Calculated properties

According to TASK, Fr2MnI2Cl4 (space group I4/mmm) ((001) plane strained biaxially by +0.5%) has a largest on-site spin moment of 3.642 μB. According to rev-vdW-DF2, AuO2F6 (space group P-1) has a largest on-site spin moment of 0.431 μB. At the MVS level, AgFe2IO6 (space group R3) shows a largest on-site spin moment of 4.004 μB. At the DFT-HSE06 level, Cu2MnSiSe4 (space group I-42m) ((001) plane strained biaxially by -0.8%) shows a largest on-site spin moment of 4.550 μB, an E_strain of 0.670 meV atom⁻¹ and a mean in-plane normal stress in the tension-positive convention of -0.631 GPa. At the DFT-HSE06 level, cubic manganese hexafluorozirconate (space group Fm-3m) ((001) plane strained biaxially by +1%) shows a largest on-site spin moment of 4.480 μB, an E_strain of 1.909 meV atom⁻¹ and a mean in-plane normal stress in the tension-positive convention of 1.681 GPa. According to rSCAN, chromium(III) chloride (space group R-3c) (in the unit cell of MoCl3) has a largest on-site spin moment of 2.839 μB. In experiments on unstrained CrCl3 (R-3), the ordered moment is 2.86 μB (single crystal, for Cr, 5.5 K, single-crystal neutron diffraction). According to PBEsol+SOC, CsFeF6 (space group R-3m) has a largest on-site spin moment of 2.285 μB and a max. abs. orbital moment on a single atom of 0.006 μB. According to DFT-PBEsol, NaFeI4 (space group I-4) has a largest on-site spin moment of 3.541 μB. At the LDA+U level, NiWO4 (space group P2/c) (remark: not the ground state) shows a largest on-site spin moment of 1.774 μB. Experimentally, it has an ordered moment of 2.25 μB (single crystal, for Ni, single-crystal neutron diffraction). At the LAK level, NaLa2RuO6 (space group C2/m) (remark: not the ground state) shows a largest on-site spin moment of 2.194 μB. When NaLa2RuO6 (monoclinic double perovskite, P21/c) is measured, the ordered moment is 1.87 μB (for Ru, 4 K, neutron powder diffraction). At the DFT (LDA) level, NaMoTl2F6 (space group Fm-3m) ((111) plane strained biaxially by -1%) shows a largest on-site spin moment of 2.517 μB. At the DFT-r2SCAN level, Li3CeBi2 (space group P-3m1) ((10-10) plane strained biaxially by -0.75%) shows a largest on-site spin moment of 1.053 μB, an E_strain of 0.737 meV atom⁻¹ and a mean in-plane normal stress in the tension-positive convention of -0.658 GPa. According to DFT-r2SCAN, Na2MnSnS4 (space group I-4) has a largest on-site spin moment of 4.328 μB. At the HSE06+D3 level, CdI2-type VI2 (space group P-3m1) shows a largest on-site spin moment of 2.700 μB. At the DFT-r2SCAN level, CuSO4 (space group I-4) shows a largest on-site spin moment of 0.718 μB. Measurements on CuSO4 (Pnma) find an ordered moment of 0.83 μB (for Cu, 4.2 K). According to DFT-r2SCAN, Cs2KMoI6 (space group Fm-3m) has a largest on-site spin moment of 2.534 μB.